First-principles data

formula & symmetry & case & theory & remark & result & observed \\
\hline
rock-salt tantalum carbide & Fm$\bar{3}$m & - & DFT (LDA) & doubtful & density of states within about 0.4 eV of the Fermi level 0.314 states/eV per atom & - \\
Mo$_2$CGe & P$\bar{6}$m2 & - & DFT-PBEsol & - & density 9.043 g/cm³; mean distance to the nearest neighbour 2.296 Å; lattice constant a 2.979 Å; lattice constant c 6.608 Å; mean distance from the Ge site to its 6 nearest neighbours 2.589 Å & - \\
LaRhGa$_3$ & I4mm & - & DFT-PBEsol & - & bulk modulus 95 GPa & - \\
C & Fd-3m & - & DFT-PBE & - & volume 5.7 Å³ per atom & volume = 5.67 Å³/atom (diffraction) \\
GeSiC$_2$ & R3m & (11$\bar{2}$0) in-plane biaxial strain of -2.4% & DFT-PBEsol & - & volume 11.1 Å³ per atom & - \\
zinc-blende gallium arsenide & - & (001) in-plane biaxial strain of +1.5% & DFT-PBEsol & - & transverse speed of sound in a polycrystal 2.844 km/s; elastic Debye temperature 329.6 K & unstrained GaAs (F-43m): transverse speed of sound = 3.35 km/s (300 K); unstrained GaAs (cubic, F-43m): Debye temperature = 344 K \\
NbC (niobium carbide) & P$\bar{6}$m2 & - & DFT-PBEsol & - & resistivity times mean free path, ρλ (in the basal plane) 6.562 10⁻¹⁶ Ω m²; resistivity times mean free path, ρλ (along c) 8.047 10⁻¹⁶ Ω m² & - \\
TaNbGe & P3m1 & - & DFT-r2SCAN & - & density of states within about 0.2 eV of the Fermi level 0.439 states/eV per atom; mean Fermi velocity 4.675 10⁵ m/s; shear modulus (Hill average) 36.28 GPa; Young's modulus (Hill average) 101.3 GPa; elastic constant C11 200.7 GPa; elastic constant C12 124.5 GPa & - \\
alpha-hafnium & - & +2% (0001) biaxial strain, out-of-plane dimension fixed & DFT-PBEsol & - & mean distance to the nearest neighbour 3.115 Å; shortest distance from Hf to its first shell of neighbours 3.115 Å; longest distance from Hf to its first shell of neighbours 3.223 Å & - \\
K2PtCl6-type rubidium hexachlorozirconate & - & - & DFT-PBE & doubtful & electron effective mass 1.94 electron masses & - \\
AlP3N4 & P-43m & - & DFT-PBEsol & - & density of states within about 0.2 eV of the Fermi level 0.327 states/eV per atom & - \\
ScAuGa & P63mc & - & DFT-PBEsol & - & bulk modulus 106 GPa & - \\
HfNbTiN$_3$ & I4mm & - & PET-OMat-S (machine-learned potential) & - & elastic constant C44 71.44 GPa; Poisson's ratio (Hill average) 0.301; longitudinal speed of sound in a polycrystal 6.765 km/s; transverse speed of sound in a polycrystal 3.610 km/s; elastic Debye temperature 541.2 K & - \\
CsRb$_2$Cl$_3$ & P$\bar{3}$m1 & - & DFT-PBEsol & - & shear modulus (Hill average) 10.67 GPa; Young's modulus (Hill average) 27.07 GPa; highest zone-centre vibration of the computed cell 129.6 cm⁻¹; energy of mixing from CsCl and RbCl in the Pm-3m structure 7.195 meV/atom; Poisson's ratio (Hill average) 0.268; longitudinal speed of sound in a polycrystal 3.034 km/s & - \\
SnGeSSe & R3m & - & PET-OMat-S (machine-learned potential) & - & lowest optical phonon at the zone centre (negative if imaginary) 63.13 cm⁻¹ & - \\
LaAlGe & I41md & +2.4% biaxial strain in the (001) plane & DFT-PBEsol & - & volume 23.6 Å³ per atom & unstrained LaAlGe (I41md): volume = 23.23 Å³/atom (diffraction) \\
NbMoCN & P3m1 & - & DFT-PBEsol & - & phonon-limited resistivity at 300 K 29.6 μΩ cm & - \\
TaNb$_2$N$_3$ & P$\bar{6}$2m & - & DFT (LDA) & - & calculated band gap 0.00 eV & - \\
Ca3NSb & Pm-3m & -1.6% uniaxial strain along [001] & DFT-PBEsol & doubtful: the gap is so narrow that the bands may be inverted & electron effective mass 0.13 electron masses & - \\
Au2S & Pn-3m & +2% biaxial strain in the (001) plane, other dimensions held & GW (G0W0 from PBE) & - & calculated band gap 2.69 eV & - \\
PtBiSe & P213 & - & AM05 & - & volume 22.8 Å³ per atom & - \\
AlWCO & P3m1 & on the lattice of AlWCN & DFT-r2SCAN & - & resistivity times mean free path, ρλ (in the basal plane) 11.05 10⁻¹⁶ Ω m²; resistivity times mean free path, ρλ (along c) 34.12 10⁻¹⁶ Ω m² & - \\
face-centered cubic zirconium & - & - & DFT-r2SCAN & - & phonon-limited resistivity at 300 K 34.6 μΩ cm & Zr (hexagonal, P63/mmc): resistivity = 40 μΩ cm (273 K) \\
Sn$_3$GeO$_8$ & Immm & - & DFT-PBEsol & - & volume 11.5 Å³ per atom & - \\